Calculated properties

CuPt-ordered In2PAs; HSE06; calculated band gap Eg: 0.9 eV
Ba2ZrTiO6 (space group P4/mmm), at 4 GPa; HSE03; calculated band gap Eg: 3.6 eV; vs expt.: Ba2ZrTiO6 (alloy, Pm-3m) at ambient pressure: band gap = 3.3 eV (diffuse reflectance)
AuTe2I (space group Pmma, no. 51), applied [010]–[100] shear of +1.5%; PBE; calculated band gap Eg: 0.0 eV
PbZnSe2 (space group P3m1, no. 156); LDA; calculated band gap Eg: 0.5 eV
GaAlN2 (space group P3m1, no. 156), P3m1 ordered phase, 17% dissimilar pairs; LDA; calculated band gap Eg: 2.7 eV
TiVO4 (space group R-3m); PBEsol; calculated band gap Eg: 0.0 eV
In2SeS (space group R3m, no. 160), applied [1-100]–[0001] shear of +1.12%; PBE+D3(BJ); calculated band gap Eg: 0.5 eV
LiDySe2 (space group R-3m, no. 166); HSE06; calculated band gap Eg: 0.0 eV
Al3BAs4 (space group P-43m); GW (G0W0 from PBE); calculated band gap Eg: 1.1 eV
germanium difluoride (space group P212121, no. 19); HSE06@PBE; calculated band gap Eg: 5.0 eV
zinc tungstate (space group F-43m, no. 216), keeping the ZnTeO4 lattice; PBEsol; calculated band gap Eg: 5.1 eV
Fe2SSe, two-dimensional crystal, uniaxial strain εxx = +1.5%, x ∥ shortest lattice vector; PBEsol; calculated band gap Eg: 0.0 eV
titanium orthosilicate (space group P-3m1, no. 164), under 8 GPa; PBEsol; calculated band gap Eg: 3.4 eV
arsenopyrite iron arsenic sulfide; HSE06 (remark: doubtful: the step to a band edge, which was taken from another method's bands, may not hold here); calculated band gap Eg: 1.4 eV; vs expt.: band gap = 0.78 eV
BaFBr (space group P4/nmm), on the lattice of BaFCl; HSE06@PBE; calculated band gap Eg: 5.9 eV; vs expt.: unstrained BaFBr (P4/nmm): optical gap = 7.6 eV (excitation spectrum threshold)
Y2AlN3 (space group P-3m1, no. 164), under 10 GPa; HSE06@PBE; calculated band gap Eg: 1.4 eV
PdCu7In4 (space group P-3m1); AM05; calculated band gap Eg: 0.0 eV
tetragonal tin monoxide, under biaxial strain of +1.6% in the (001) plane; PBE+D2; calculated band gap Eg: 0.2 eV; vs expt.: unstrained SnO (P4/nmm): band gap = 0.7 eV
AlNbSb2Cl2 (space group P2/m, no. 10); PBE+D3(BJ); calculated band gap Eg: 0.0 eV
HfTi3 (space group Imm2), +2.4% uniaxial strain along [100], other dimensions held; PBEsol; calculated band gap Eg: 0.0 eV
InAl5N6 (space group P3m1, no. 156); HSE06@PBE; calculated band gap Eg: 2.6 eV
PbHfTa2Se8 (space group Cm), on the lattice of PbTiTa2Se8; PBE (remark: doubtful: so small a gap may close between the k-points); calculated band gap Eg: 0.0 eV
InGaS2 (space group P-6m2, no. 187), keeping the InGaSe2 lattice; PBE0@PBE; calculated band gap Eg: 1.9 eV
HgAlInO2Se2 (space group C2, no. 5); PBE; calculated band gap Eg: 0.8 eV
gallium selenide, two-dimensional crystal, -3% in-plane uniaxial strain perpendicular to the shortest lattice vector; PBE+SOC; calculated band gap Eg: 2.0 eV
Sr3AlAs3 (space group Cmce); HSE06@PBE; calculated band gap Eg: 1.7 eV
Ge4S7Se (space group P3m1, no. 156), +3% biaxial (0001) strain at constant perpendicular cell length; HSE06; calculated band gap Eg: 0.7 eV
strontium pyrotantalate (space group Fd-3m, no. 227); PBE; calculated band gap Eg: 1.6 eV; vs expt.: Sr2Ta2O7 (Cmcm): band gap = 4.6 eV
stishovite (silica) (space group P42/mnm, no. 136); GW (G0W0 from PBEsol); calculated band gap Eg: 8.5 eV; vs expt.: optical gap = 8.75 eV (single crystal, 290 K, optical absorption threshold)
LaSi2TaO8 (space group I-4m2, no. 119); PBE; calculated band gap Eg: 3.0 eV
Sn3As4 (space group P63/m, no. 176); HSE06+D3(BJ); calculated band gap Eg: 0.0 eV
Ag7In3 (space group C2); PBEsol; calculated band gap Eg: 0.0 eV